First-principles data

formula  space group  lab value  method  volume [Å3/atom]
InS  P63/mmc  InS (Pnnm): volume 23.29 Å³/atom (diffraction)  DFT-PBEsol  21.9
Ge3 N8 Sn3  P-6, No. 174  -  DFT-PBEsol  14.2